Computed values

| Formula | Symmetry | Case | Functional | Remark | Result | measured |
|---|---|---|---|---|---|---|
| trigonal MgBr2 (0001) on top of hexagonal InGaO3 (0001) | - | - | r2SCAN+rVV10 | - | work of separation 0.190 J/m²; shortest interatomic distance across the interface 3.26 Å; interface dipole Δ -0.166 eV | - |
| rhombohedral PdCoO2 (01-15) on top of cubic BaTe (100) | - | - | r2SCAN+rVV10 | - | shortest interatomic distance across the interface 2.59 Å; interface dipole Δ 0.821 eV | - |
| fcc Pt (110) on top of orthorhombic Ir2Si (100), fit 3 | - | - | r2SCAN+rVV10 | - | work of separation 4.75 J/m²; shortest interatomic distance across the interface 2.46 Å; ΔΦ (film relative to the substrate) 0.965 eV | - |
| antifluorite K2S (110) on top of hexagonal Mg3BN3 (10-10) | - | - | r2SCAN+rVV10 | - | work of separation 1.01 J/m²; shortest interatomic distance across the interface 2.42 Å; interface dipole Δ -0.655 eV | - |
| fcc Pt (100) on top of Chevrel-phase Mo3Te4 (10-11), fit 2 | - | - | r2SCAN+rVV10 | - | work of separation 2.04 J/m²; shortest interatomic distance across the interface 2.43 Å; ΔΦ (film relative to the substrate) 0.752 eV | - |
| Pnnm CaCl2(110) on Pnma SnSe(100) | - | - | r2SCAN+rVV10 with HSE06 band edges | - | valence band offset (film relative to the substrate) -4.34 eV; conduction band offset (film relative to the substrate) 1.72 eV | - |
| C2/c Ba2ZnO3(010) on P-3m1 Ba3MgNb2O9(10-12) | - | - | r2SCAN+rVV10 | - | work of separation 0.598 J/m²; shortest interatomic distance across the interface 2.62 Å; interface dipole Δ -1.29 eV | - |
| Ti8Ga4N | P4/mmm | - | r2SCAN, harmonic | - | lowest Γ-point optical phonon frequency (r2SCAN, negative if imaginary) 105 cm-1; max. phonon frequency at q = 0 (r2SCAN, without NAC) 679 cm-1; r2SCAN frequency of the softest cell-doubling mode (imaginary shown as negative) -58 cm-1; frequency of the most unstable phonon mode from r2SCAN (negative, or 0 if all modes are stable) -58 cm-1; highest phonon frequency calculated with r2SCAN 679 cm-1 | - |
| rhombohedral MgCN2 (01-12) on top of rhombohedral InGaZnO4 (11-20) | - | - | r2SCAN+rVV10 | - | work of separation 0.848 J/m²; shortest interatomic distance across the interface 2.05 Å; interface dipole Δ -0.355 eV | - |
| single-layer antimonene supported on In (001) | - | - | r2SCAN+rVV10 | - | rigid work of separation 0.416 J/m²; interfacial spacing 3.07 Å; contact work function 4.11 eV; shift of the vacuum level caused by the 2D overlayer 0.0638 eV | - |
| Hf2OsZn | P4/mmm | - | r2SCAN | - | r2SCAN work of adhesion W_ad to α-Al₂O₃(0001) 2.92 J/m² | - |
| monazite NdPO4 (001) on top of tetragonal SnO2 (110) | - | - | r2SCAN+rVV10 | - | work of separation 0.860 J/m²; shortest interatomic distance across the interface 2.07 Å; interface dipole Δ -0.682 eV | - |
| rock-salt LiF (100)/rhombohedral SrCN2 (01-12) heterojunction | - | - | r2SCAN+rVV10 with HSE06 band edges | - | valence band offset (film relative to the substrate) -4.37 eV; conduction band offset (film relative to the substrate) 3.07 eV | - |
| β-tridymite silicon(IV) oxide | P63/mmc | - | r2SCAN | - | bulk modulus 158 GPa | SiO2 (amorphous, fused quartz): bulk modulus = 36.5 GPa |
| P63/mmc Cr2AlC(0001) on Fm-3m CaS(100) | - | - | r2SCAN+rVV10 with HSE06 band edges | this method failed a lab check: a barrier's change between two metals on one substrate | Schottky barrier Φ_n 0.0683 eV; Schottky barrier Φ_p 3.33 eV | - |
| monoclinic Nb6C5 (110) on top of cubic SrF2 (111) | - | - | r2SCAN+rVV10 | this method failed a lab check: work of separation | work of separation 1.08 J/m² | - |
| Al0.8125Ga0.1875N/GaN on Al0.5Ga0.5N(10−10) | - | - | HSE06 + spin-orbit coupling | - | conduction band offset (second layer relative to the first layer) -0.879 eV; theoretical band gap of the first layer 4.94 eV; theoretical band gap of the second layer 3.38 eV | - |
| cubic CoSi2 (111) on top of D022 NbGa3 (001), fit 2 | - | - | r2SCAN+rVV10 | - | work of separation 2.74 J/m²; shortest interatomic distance across the interface 2.37 Å; ΔΦ (film relative to the substrate) 0.818 eV | - |
| W9Re | P-1 | - | r2SCAN | - | volume per atom 15.8 Å3/atom | - |
| F-43m ZnS(100) on I-4 ZnAl2Se4(100), fit 2 | - | - | r2SCAN+rVV10 with HSE06 band edges | - | valence band offset (film relative to the substrate) -0.185 eV; conduction band offset (film relative to the substrate) -0.00981 eV | - |
| γ-nickel | - | non-spin-polarized | r2SCAN | - | theoretical bandgap 0.00 eV | Ni (Fm-3m): band gap = 0 eV (a metal, no gap) |
| rock-salt KI (110) on top of cubic Sc2O3 (110) | - | - | r2SCAN+rVV10 | - | work of separation 0.482 J/m²; shortest interatomic distance across the interface 2.58 Å; interface dipole Δ 0.00338 eV | - |
| P63/mmc Ti(0001) on P3121 BaZnO2(0001) | - | - | r2SCAN+rVV10 | - | shortest interatomic distance across the interface 1.92 Å; interface dipole Δ 2.63 eV | - |
| bcc Cr (100) on top of cubic CaS (100) | - | - | r2SCAN+rVV10 | - | shortest interatomic distance across the interface 3.03 Å; interface dipole Δ 1.72 eV | - |
| D03 LaMg3 (110) on top of cubic BaF2 (110) | - | - | r2SCAN+rVV10 | - | shortest interatomic distance across the interface 2.05 Å; interface dipole Δ 2.82 eV | - |
| Pb3Al/amorphous Al2O3 gate stack | - | - | r2SCAN | a learned potential made the glass | metal work function after separation from the dielectric 3.94 eV; unrelaxed work of adhesion 0.520 J/m² | - |
| fcc Au (111) on top of rhombohedral CdCl2 (0001) | - | - | r2SCAN+rVV10 | - | shortest interatomic distance across the interface 3.30 Å; interface dipole Δ 0.489 eV | - |
| ZrWNi6 | P-6m2 | - | r2SCAN | - | formation energy per atom -0.22 eV/atom | - |
| Zr2W3Re | R-3m | - | r2SCAN | - | volumetric mass density 13.98 g cm⁻³; ΔE vs. competing phases -20 meV atom⁻¹; E_coh per atom 7.37 eV/atom; total DOS at the Fermi energy 0.40 per eV per atom | - |
| orthorhombic perovskite NaMgF3 (101) on top of tetragonal SrWO4 (001), fit 2 | - | - | r2SCAN+rVV10 | - | work of separation 1.13 J/m²; shortest interatomic distance across the interface 2.09 Å; interface dipole Δ 0.158 eV | - |
| orthorhombic Cr3C2 (001) on top of cubic CdF2 (111) | - | - | r2SCAN+rVV10 | this method failed a lab check: work of separation | work of separation 1.56 J/m² | - |
| rhombohedral Sb2Te3 (0001)/chalcopyrite CaGeN2 (110) heterojunction | - | - | r2SCAN+rVV10 with HSE06 band edges | - | valence band offset (film relative to the substrate) 0.536 eV; conduction band offset (film relative to the substrate) -3.26 eV | - |